DFT results

* PbSO3 (Pnma): HSE06 hybrid DFT calculated band-gap energy 5.04 eV
* RuSi4P4 (P21, #4): HSE06 hybrid DFT calculated band-gap energy 1.80 eV; vs expt.: RuSi4P4 (P1): band gap 1.9 eV (powder, diffuse reflectance)
* Li4Cr2H13 (C2/m): r2SCAN meta-GGA calculated band-gap energy 1.67 eV
* Cs2ThBr6 (Fm-3m): an optimally tuned hybrid with spin-orbit coupling calculated band-gap energy 6.78 eV
* RbAgPd2O4 (I4/mmm): HSE06 hybrid DFT calculated band-gap energy 0.37 eV
* Li2YSi (Cmcm, #63): DFT (PBE) calculated band-gap energy 0.00 eV
* Cs2CaMgF6 (Fm-3m, #225): HSE06 hybrid DFT calculated band-gap energy 9.63 eV
* Ba2ZnO2I2 (C2/m, #12): r2SCAN meta-GGA calculated band-gap energy 4.18 eV
* K2BiO2Cl (P2/c, #13): HSE06+D3 calculated band-gap energy 2.96 eV
* LiBePO4 (R3): HSE06 hybrid DFT calculated band-gap energy 8.30 eV
* LiMgTaO4 (Cmcm, #63): HSE06 hybrid DFT calculated band-gap energy 5.83 eV
* minrecordite (CaZn(CO3)2): an optimally tuned hybrid with spin-orbit coupling calculated band-gap energy 7.98 eV
* LiMnP (P4/nmm, #129): HSE06 hybrid DFT calculated band-gap energy 1.51 eV
* SrBeSi2N4 (P-62c): evGW0 calculated band-gap energy 4.91 eV
* PbMgO3 (R3c, #161): HSE06 hybrid DFT calculated band-gap energy 2.07 eV
* Li3VS4 (P-43m): evGW0 calculated band-gap energy 4.55 eV